LDA predicts that rhombohedral ordered Ga$_{1.5}$Al$_{0.5}$O$_{3}$ (R3, #146) (uniaxial strain ∥ [11-20]: +2.4%) has a computed E$_{g}$ (direct) of 3.203 eV. When Ga1.5Al0.5O3 (alloy, monoclinic beta, C2/m) is measured, the band gap is 5.15 eV (film, XPS energy loss onset). GLLB-SC predicts that BaCdN2C2S2Cl2 (Pm) (on the lattice of BaPbN2C2S2Cl2) has a computed E$_{g}$ (direct) of 3.491 eV. GW (G0W0 from PBE) predicts that monoclinic AuInBr$_{4}$ (C2/m, #12) has a computed E$_{g}$ (direct) of 1.690 eV. GW (G0W0 from LDA) predicts that Mo2S3Te (P3m1) (-4.5% biaxial strain in the (0001) plane) has a computed E$_{g}$ (direct) of 1.306 eV. PBE predicts that rhombohedral Na$_{2}$ZrMoO$_{6}$ (R3, #146) has a computed E$_{g}$ (direct) of 2.036 eV. HSE06 predicts that W2Se3Te (P3m1) has a computed E$_{g}$ (direct) of 1.611 eV. GW (G0W0 from PBE) predicts that rhombohedral ordered In$_{0.5}$Ga$_{0.5}$Se (R3m, #160) has a computed E$_{g}$ (direct) of 1.109 eV. optB88-vdW gives cubic ordered Mg$_{0.75}$Zn$_{0.25}$O (Pm-3m, #221) a computed E$_{g}$ (direct) of 3.282 eV. WC predicts that norsethite BaMgC$_{2}$O$_{6}$ (R-3m, #166) has a computed E$_{g}$ (direct) of 4.173 eV. r2SCAN gives tetragonal ScLuAl$_{2}$O$_{6}$ (I-42m, #121) a computed E$_{g}$ (direct) of 3.497 eV. PBEsol gives wurtzite CdSe (uniaxial strain ∥ [0001]: -1%) a computed E$_{g}$ (direct) of 0.572 eV. Experiment gives unstrained CdSe (hexagonal, P63mc) a band gap of 1.74 eV. GFN1-xTB (tight binding) gives trigonal ordered W$_{0.5}$Mo$_{0.5}$S$_{0.5}$Se$_{1.5}$ (P3m1, #156) a computed E$_{g}$ (direct) of 1.008 eV. r2SCAN gives rhombohedral ordered Cd$_{0.5}$Zn$_{0.5}$O (R-3m, #166) a computed E$_{g}$ (direct) of 0.627 eV. r2SCAN gives Mg5STe4 (R3m) a computed E$_{g}$ (direct) of 2.467 eV. HSE06 gives rhombohedral Cd$_{2}$TiSnO$_{6}$ (R3, #146) (-1% (0001) biaxial strain) a computed E$_{g}$ (direct) of 4.012 eV. PBEsol predicts that monoclinic AlScTa$_{2}$O$_{8}$ (P2, #3) has a computed E$_{g}$ (direct) of 3.784 eV. PW91 gives monoclinic ordered In$_{2}$S$_{2.5}$Se$_{0.5}$ (C2, #5) (at 4 GPa) a computed E$_{g}$ (direct) of 0.482 eV. PBE predicts that monoclinic ordered Sn$_{0.5}$GeSi$_{1.5}$N$_{4}$ (Pm, #6) (-2.4% (010) biaxial strain) has a computed E$_{g}$ (direct) of 2.571 eV. GW (G0W0 from PBE) predicts that cubic In$_{3}$BP$_{4}$ (P-43m, #215) has a computed E$_{g}$ (direct) of 1.389 eV. LDA predicts that wurtzite ZnSe (P63mc) has a computed E$_{g}$ (direct) of 1.403 eV. As measured, it has a band gap of 2.8 eV (wurtzite, 300 K, direct). LDA predicts that rhombohedral Sc$_{2}$O$_{3}$ (R-3c, #167) has a computed E$_{g}$ (direct) of 4.236 eV. In the lab, Sc2O3 (Ia-3) shows a band gap of 6.0 eV (approximate). PBE gives hexagonal ordered MoS$_{0.5}$Se$_{1.5}$ (P-6m2, #187) (biaxially strained by -1.5% in the (0001) plane, cell otherwise fixed) a computed E$_{g}$ (direct) of 1.083 eV. HSE06@PBE gives cubic ordered Mg$_{0.75}$Cd$_{0.25}$S (Pm-3m, #221) a computed E$_{g}$ (direct) of 2.152 eV. PBEsol0 gives monoclinic Rb$_{2}$MoO$_{4}$ (C2/m, #12) (+2.25% [100] uniaxial strain, lateral dimensions fixed) a computed E$_{g}$ (direct) of 6.770 eV.